DFT results

Calculations on inverse trirutile Cr2TeO6 with r2SCAN meta-GGA yield a volume per atom of 10 Å³ per atom. Experimentally, it has a volume of 10.35 Å³/atom (diffraction).